crystal	space group	functional	calculated direct band gap [eV]	measured
Sr3Cu2Sc2O5S2	I4/mmm, #139	MS2	1.99	optical gap = 3.1 eV (at an unstated temperature)